First-principles data

With rVV10, we obtain for trigonal Sn<sub>3</sub>Si<sub>3</sub>C<sub>4</sub>Ge<sub>2</sub> (space group P3m1) (under an applied pressure of 1 GPa) a V/N of 17.3 A^3/atom.

Calculations on trigonal TaTiW<sub>2</sub>Co<sub>8</sub> (space group P3m1) with WC (remark: doubtful: it includes the strain energy of another functional's geometry) yield an E<sub>form</sub> of -0.13 eV per atom.

With HSE06, we obtain for monoclinic GaAl<sub>6</sub>NAs<sub>6</sub> (space group Cm) ([100] axis strained uniaxially by +1.2%) a calculated energy band gap of 0.98 eV.

Calculations on tetragonal Y<sub>2</sub>AuPd<sub>3</sub> (space group P4mm) ([100] axis strained uniaxially by +0.5%) with HISS yield a calculated energy band gap of 0.00 eV.

With r²SCAN, we obtain for monoclinic CsAgAu<sub>2</sub>Se<sub>2</sub> (space group C2/m) ((001) biaxial strain, ε = -0.8%) a hole effective mass (harmonic mean over directions) of 0.485 m_e, a strain-induced change in total energy of 0.199 meV per atom and a mean in-plane stress (negative in compression) of -0.132 GPa.

Calculations on B2 RuAl (space group Pm-3m) (-0.8% biaxial strain in the (110) plane) with GGA-PBEsol yield a V/N of 13.0 A^3/atom. Measurements on unstrained RuAl (Pm-3m) find a volume of 13.39 Å³/atom (diffraction).

With PET-OMat-S (machine-learned potential), we obtain for AuPd3 (space group Cmmm) a G<sub>Hill</sub> of 37.25 GPa, a Young's modulus (Voigt–Reuss–Hill average) of 103.6 GPa, a Poisson's ratio ν<sub>H</sub> in the Hill approximation of 0.391, a longitudinal wave speed c<sub>L</sub> in a polycrystal of 3.929 km s⁻¹, a speed of sound (shear waves, polycrystal) of 1.665 km s⁻¹ and an elastic Debye temperature θ<sub>D</sub> of 222.7 K.

Calculations on rhombohedral Ga<sub>7</sub>N<sub>2</sub>As<sub>3</sub>Sb<sub>2</sub> (space group R3m) (under an applied pressure of 2 GPa) with r²SCAN+rVV10 yield an electronic DOS in a window of about ±0.4 eV centered on the Fermi energy of 0.119 states/eV per atom.